First-principles data

cubic barium zirconium tin oxide (Ba2ZrSnO6) (Fm-3m), at 6 GPa by GGA-PBEsol -> calculated band gap 4.55 eV [measured: BaZr0.5Sn0.5O3 (alloy, Pm-3m) at ambient pressure: band gap 4.2 eV (UV-vis diffuse reflectance at room temperature)]
wurtzite AlSb (P63mc), -0.75% uniaxial strain along [0001] by HSE06@PBE -> calculated band gap 1.53 eV [measured: unstrained AlSb (zincblende, F-43m): band gap 1.63 eV]